Compound	Symmetry	System	Theory	Remark	Result	observed
elpasolite Rb₂NaYF₆	-	-	r²SCAN	-	shear modulus 23 GPa; Young's modulus 58 GPa	-
chalcopyrite LiInTe2	I-42d	-	r2SCAN+rVV10	-	shear modulus 12 GPa; Young's modulus 30 GPa	-
MgSnF₆	R-3, #148	-	HSE	-	calculated least direct gap 7.80 eV	-
CaGa₂Ge₂	P-3m1, #164	-	r²SCAN	-	density 4.99 g/cm³; energy above competing phases 35 meV/atom; cohesive energy 3.48 eV/atom; states at Fermi level 0.15 per eV per atom	-
PtGeTe	P2₁3, #198	-	HSE06, with r2SCAN's spin-orbit correction	-	calculated band gap in the cell 0.51 eV	-
wolframite-type MgMoO₄	-	(0 1 0) surface	r²SCAN	-	ionization potential 7.2 eV	-
Zn₃BeS₄	R3m, #160	(11-20) surface	r²SCAN	-	ionization potential 6.4 eV	-
RbK(OH)₂	P2₁, #4	-	the RPA on the volume (on r2SCAN's orbitals)	-	volume by the RPA 14.72 Å³ per atom	-
ordered MgTe₀.₂Se₀.₈	I-4m2, #119	-	HSE	-	calculated band gap 2.8 eV	-
MgNi₆As₄	P-6m2, #187	-	PBEsol+DMFT at 600 K with a fixed double counting	-	magnetic ions' share of the states at the poorer edge of the gap by DMFT, taken as 0 if there is no gap or a wide band sets it 0.00 %	-
Zr₂Ir₆B	Fm-3m, #225	-	r²SCAN	-	bulk modulus 291 GPa	-
Tb₂Cr₂C₃	C2/m, #12	j: 0.48, double counting: fixed, bands: r2scan, kelvin: 600	r2SCAN+DMFT at 600 K with J = 0.48 eV and a fixed double counting	4f levels left out	magnetic ions' share of the states at the poorer edge of the gap by DMFT, taken as 0 if there is no gap or a wide band sets it 0.00 %	-
Sc₂TiN₃	I4/mmm, #139	-	r²SCAN	-	calculated band gap 0.0 eV	-
Fe4O5	Cmcm	-	r²SCAN	-	shear modulus 77 GPa; Young's modulus 205 GPa	-
Ba2MnTeO6	Fm-3m	-	r2SCAN+U	-	largest atomic moment 4.22 μB; magnetisation 0.00 T; lead of parallel spins over the best other order -31 meV per magnetic atom	ordered moment 4.34 μB (for Mn, 2.1 K, neutron powder diffraction)
Ca₃Ni₇C₂	R-3m, #166	u: 6.0, j: 0.7, double counting: fixed, bands: pbesol, kelvin: 600	PBEsol+DMFT at 600 K with U = 6 eV, J = 0.7 eV and a fixed double counting, paramagnetic	-	paramagnet's gap by DMFT 0.0 eV; mass enhancement by DMFT 1.13; electronic heat capacity coefficient γ by DMFT, per formula unit 8.4 mJ/(mol K²); paramagnet's largest lasting local moment along one axis by DMFT 0.04 μB; largest instantaneous local moment along one axis by DMFT 0.99 μB	-
Ti₄Sn	Imma, #74	(0 1 1) surface	r²SCAN	-	surface energy 1.7 J/m²	-
In2Te2S	R3m	-	r2SCAN+rVV10	-	net magnetic moment 0.0 μB per atom	-
ZrMn₆Ga₂Sn₄	P6/mmm, #191	-	r²SCAN	-	net magnetic moment 0.0 μB per atom	-
orthorhombic SiP	Cmc21	-	r2SCAN+rVV10	-	volume 21 Å³ per atom	volume 20.64 Å³/atom (293 K, diffraction)
La₃Ni₂Cu₃	Cmcm, #63	-	r²SCAN	-	shear modulus 16 GPa; Young's modulus 44 GPa	-
LiGdCl₄	I4₁/a, #88	-	r2SCAN+rVV10	the magnetic order is undecided	net magnetic moment 1.2 μB per atom	-
ZnC5PO3NH6Cl2	P21/c	-	G0W0 with spin-orbit coupling	-	calculated band gap 6.3 eV	-
Ba₂P₇Br	P2₁/m, #11	-	r²SCAN	-	shear modulus 17 GPa; Young's modulus 43 GPa	-
orthorhombic HoAlO₃	-	(1 0 0) surface	r2SCAN+U	-	surface energy 1.8 J/m²	-
Rb₂Pb₂O₃	I2₁3, #199	-	r2SCAN+rVV10	-	calculated band gap 2.0 eV	-
Mn₂Co	Imma, #74	-	r²SCAN	the magnetic order is undecided	largest atomic moment 3.45 μB; magnetisation 0.00 T; size of the spin polarisation at Fermi level 0.00 %; lead of parallel spins over the best other order -163 meV per magnetic atom	-
Si₂BP	I-42d, #122	-	r2SCAN+rVV10	-	formation energy -0.2 eV per atom	-
GaAsO₄·H₂O	P-1, #2	-	r²SCAN	-	net magnetic moment 0.0 μB per atom	-
ordered Ge₀.₅Si₀.₅O₂	P3₁21, #152	-	G0W0 with spin-orbit coupling	-	calculated band gap 8.2 eV	-
MgMnO₃ ilmenite	-	-	PBEsol+DMFT at 600 K, paramagnetic	-	largest instantaneous local moment along one axis by DMFT 3.16 μB; paramagnet's largest lasting local moment along one axis by DMFT 2.97 μB; gap of the paramagnet by DMFT 2.74 eV	-
TmNiAl₂	Cmcm, #63	-	r²SCAN	-	volume 17 Å³ per atom	-